Simulation summary

Calculations on akimotoite (MgSiO3) (uniaxial [0001] strain of +1.5%) with DFT-PBEsol yield a mean atomic volume of 8.9 Å^3/atom. In experiments on unstrained MgSiO3 (R-3), the volume is 8.75 Å³/atom (diffraction).

With PET-MAD-S 1.6 (machine-learned potential), we obtain for Mg2V2O7 (C2/m) a bulk elastic modulus of 108 GPa.